Calculated properties

* YInNa2IBr5 (space group P1, triclinic), constrained to the Na2InSbIBr5 lattice: r²SCAN (remark: without LO-TO splitting) highest-frequency Γ mode without LO–TO splitting 184 cm⁻¹
* thortveitite-type Sc2Ge2O7 (space group C2/m): PBEsol lowest ω_opt(Γ) (< 0 if imaginary) -57.93 cm⁻¹
* calcium lanthanum silicide CaLaSi2 (space group Amm2, orthorhombic): BLYP formation energy per atom -0.6 eV atom⁻¹
* Pd3Pt3Cu2 intermetallic (space group Immm, orthorhombic): HISS calculated Eg 0.0 eV
* AsP (space group P-3m1), at 2 GPa: HSE06+D3(BJ) calculated Eg 0.0 eV; vs measured: AsP (alloy, Cmce) at ambient pressure: band gap 0.23 eV (FTIR absorption)
* C5N4 (space group R3c, rhombohedral): PBEsol+D3(BJ) (remark: without LO-TO splitting) highest-frequency Γ mode without LO–TO splitting 2293 cm⁻¹
* zircon lutetium vanadate, P = 6 GPa: PBEsol (remark: without LO-TO splitting) highest-frequency Γ mode without LO–TO splitting 940 cm⁻¹; vs measured: LuVO4 (I41/amd) at ambient pressure: highest zone-centre phonon 901 cm⁻¹ (Raman)
* LaCu2Al intermetallic (space group R-3m, rhombohedral): LDA D(E) averaged from about 0.2 eV below to about 0.2 eV above EF 0.755 states/eV per atom, average band velocity magnitude at EF 3.734 10⁵ m/s